According to DFT (PBEsol), Ti2MoN3 (P-3m1) has a lattice constant a of 2.958 angstrom, a cell parameter along the c axis of 7.501 angstrom, a crystallographic density D_x of 6.830 g/cm3 and a nearest-neighbor distance averaged over all atoms of 2.104 angstrom. At the DFT (PBE) level, ordered AlP0.8As0.2 (I-4m2) shows a crystallographic density D_x of 2.594 g/cm3, a nearest-neighbor distance averaged over all atoms of 2.397 angstrom, a lattice constant a of 3.925 angstrom, a cell parameter along the c axis of 27.74 angstrom and an average nearest-neighbor distance at the 4-coordinate Al site of 2.403 angstrom. At the DFT (PBEsol) level, In2AlAsSb2 (P3m1) shows a volume per atom of 30.7 Å3/atom. At the GFN1-xTB (tight binding) level, PdNi3Si4 (Pm) (-0.5% uniaxial strain along [100]) (remark: doubtful: it relaxed to a cell whose proportions differ from the given one's by over 8%) shows a volume per atom of 14.4 Å3/atom. At the DFT (PBE) level, WC-type niobium(III) nitride (P-6m2) (at 9 GPa) shows a volume per atom of 10.7 Å3/atom. Experiment gives NbN (P-6m2) at ambient pressure a volume of 10.44 Å³/atom (diffraction). According to DFT (PBEsol), ordered Hf0.5Zr0.5O2 (P-4m2) (+2.4% shear strain between [001] and [110]) has a theoretical bandgap of 4.22 eV. According to DFT (r2SCAN), Mo2Co (Fm-3m) (remark: not the ground state; doubtful) has a magnetic moment per atom of 0.48 Bohr magnetons per atom. According to SevenNet-0 (machine-learned potential), FeAl (Pm-3m) has a shear modulus (VRH average) of 90.78 GPa, a Hill Young's modulus E_H of 235.0 GPa, an elastic stiffness coefficient c11 of 255.0 GPa, an elastic stiffness coefficient c12 of 157.8 GPa, an elastic stiffness coefficient c44 of 137.7 GPa and a ν (Hill average) of 0.294. Measurements on it find a Young's modulus of 260.4 GPa (ordered body centered cubic).